{"compound": "2H-WSeS", "method": "r2SCAN+D4", "calculated difference between the minimum direct gap and the fundamental band gap of the freestanding monolayer [eV]": 0.00, "ionisation energy of a free-standing layer [eV]": 5.64, "vacuum level offset ΔE_vac between the two sides of an isolated layer [eV]": 0.72, "calculated band gap increase from bulk to freestanding monolayer [eV]": 0.74, "net magnetic moment per unit area of a freestanding monolayer [μB per nm²]": 0}
{"compound": "Nb2VO4", "space_group": "P-3m1", "method": "DFT-r2SCAN", "magnetization M [μ_B/atom]": 0.00}
{"compound": "hexagonal Ti2V2C3P", "space_group": "P6_3/mmc", "method": "DFT-r2SCAN", "density [g/cm³]": 5.20, "cohesive energy of the solid [eV per atom]": 6.49, "DOS at the Fermi level [per eV per atom]": 0.54}
{"compound": "LiAlS2", "space_group": "Pna21", "method": "PBE0", "calculated bandgap energy [eV]": 6.06}
{"compound": "LaIrC2", "space_group": "P41", "method": "DFT-PBE", "magnetization M [μ_B/atom]": 0.00}
{"compound": "rhombohedral RbAuF6", "space_group": "R-3", "method": "DFT-HSE06", "calculated bandgap energy [eV]": 4.50}
{"compound": "cubic LiBa2Cd", "space_group": "Fm-3m", "method": "DFT-r2SCAN", "volume per atom [A^3/atom]": 39.9}
{"compound": "AgPS3", "space_group": "C2/m", "method": "r2SCAN+D4", "magnetization M [μ_B/atom]": 0.00}
{"compound": "hexagonal Ca7As3", "space_group": "P6_3mc", "method": "DFT-r2SCAN", "energy relative to competing phases [meV per atom]": 33}
{"compound": "Zr4CoBe", "space_group": "I422", "method": "DFT-r2SCAN", "remark": "the magnetic order is undecided", "maximum local magnetic moment [μB]": 0.62, "net magnetization [T]": 0.02, "unsigned degree of spin polarisation at E_F [%]": 8, "FM stabilisation energy against the most favourable competing order [meV per magnetic atom]": 0.0}
{"compound": "trigonal FePd2O6", "space_group": "P3", "method": "r2SCAN+U", "volume per atom [A^3/atom]": 10.3}
{"compound": "cristobalite-type BPO4", "method": "DFT-PBE", "volume per atom [A^3/atom]": 11.0, "experiment": "volume 10.38 Å³/atom (diffraction)"}
{"compound": "NaIrTe4", "space_group": "P21/c", "method": "DFT-r2SCAN", "magnetization M [μ_B/atom]": 0.00}
{"compound": "monoclinic Gd2Re2Ge2C", "space_group": "C2/m", "method": "DFT-r2SCAN", "calculated bandgap energy [eV]": 0.00}
{"compound": "orthorhombic AlHTe", "space_group": "Immm", "method": "DFT-r2SCAN", "density [g/cm³]": 2.73, "cohesive energy of the solid [eV per atom]": 2.94}
{"compound": "LaAcCl6", "space_group": "P-6", "method": "r2SCAN+rVV10", "magnetization M [μ_B/atom]": 0.00}